Simulation summary

With r²SCAN, we obtain for CGaTaV (space group P3̄m1) a G of 115 GPa, a modulus of elasticity in tension of 289 GPa, a Poisson's ratio of 0.25, a ρ_calc of 9.97 g cm⁻³, a modulus of hydrostatic compression of 194 GPa and a universal anisotropy of 0.47.

With r²SCAN, we obtain for GaN₃Y₄ (space group P6₃/mmc) a G of 83.8 GPa, a modulus of elasticity in tension of 205 GPa, a Poisson's ratio of 0.22, a ρ_calc of 5.64 g cm⁻³, a modulus of hydrostatic compression of 123 GPa and a universal anisotropy of 0.02.

Calculations on hexagonal GaTe (space group P63/mmc) with r2SCAN+rVV10 yield a G of 17.0 GPa, a modulus of elasticity in tension of 41.9 GPa, a Poisson's ratio of 0.23, a ρ_calc of 5.38 g cm⁻³, a modulus of hydrostatic compression of 22.7 GPa and a universal anisotropy of 2.3. When GaTe (C2/m) is measured, the bulk modulus is 36.1 GPa (high-pressure diffraction). When GaTe (monoclinic, C2/m) is measured, the density is 5.44 g/cm³.

Calculations on Sr2ScWO6 (space group R-3) with r2SCAN+U yield a G of 48.4 GPa, a modulus of elasticity in tension of 132 GPa, a Poisson's ratio of 0.37, a ρ_calc of 6.42 g cm⁻³, a modulus of hydrostatic compression of 165 GPa and a universal anisotropy of 3.3.

Calculations on MnNa₂O₈SrV₂ (space group P2₁/c) with r2SCAN+U yield a G of 37.1 GPa, a modulus of elasticity in tension of 95.1 GPa, a Poisson's ratio of 0.28, a ρ_calc of 3.78 g cm⁻³, a modulus of hydrostatic compression of 71.3 GPa and a universal anisotropy of 0.15.

With r²SCAN, we obtain for PrRu2Al10 (space group Cmcm) a G of 78.0 GPa, a modulus of elasticity in tension of 193 GPa, a Poisson's ratio of 0.23, a ρ_calc of 4.77 g cm⁻³, a modulus of hydrostatic compression of 121 GPa and a universal anisotropy of 0.15.

With r²SCAN, we obtain for C₂NTi₈ (space group C2/m) a G of 90.0 GPa, a modulus of elasticity in tension of 228 GPa, a Poisson's ratio of 0.27, a ρ_calc of 4.58 g cm⁻³, a modulus of hydrostatic compression of 161 GPa and a universal anisotropy of 0.32.

Calculations on Pb2Ti3O8 (space group C2/m) with r2SCAN+rVV10 yield a G of 40.8 GPa, a modulus of elasticity in tension of 107 GPa, a Poisson's ratio of 0.31, a ρ_calc of 6.43 g cm⁻³, a modulus of hydrostatic compression of 82.3 GPa and a universal anisotropy of 1.7.

With r²SCAN, we obtain for ZnP (space group Pbca) a G of 55.0 GPa, a modulus of elasticity in tension of 136 GPa, a Poisson's ratio of 0.24, a ρ_calc of 4.66 g cm⁻³, a modulus of hydrostatic compression of 85.4 GPa and a universal anisotropy of 0.16.

Calculations on Ba6HfO8 (space group Fm-3m) with r²SCAN yield a G of 41.7 GPa, a modulus of elasticity in tension of 107 GPa, a Poisson's ratio of 0.28, a ρ_calc of 6.03 g cm⁻³, a modulus of hydrostatic compression of 80.5 GPa and a universal anisotropy of 0.00.

With r²SCAN, we obtain for Al₃AuLa₂ (space group P6₃/mmc) a G of 45.7 GPa, a modulus of elasticity in tension of 115 GPa, a Poisson's ratio of 0.26, a ρ_calc of 7.02 g cm⁻³, a modulus of hydrostatic compression of 80.3 GPa and a universal anisotropy of 0.03.

With r²SCAN, we obtain for AlCu₂S₄Zn (space group I4̄2m) a G of 30.1 GPa, a modulus of elasticity in tension of 80.6 GPa, a Poisson's ratio of 0.34, a ρ_calc of 3.91 g cm⁻³, a modulus of hydrostatic compression of 83.7 GPa and a universal anisotropy of 1.1.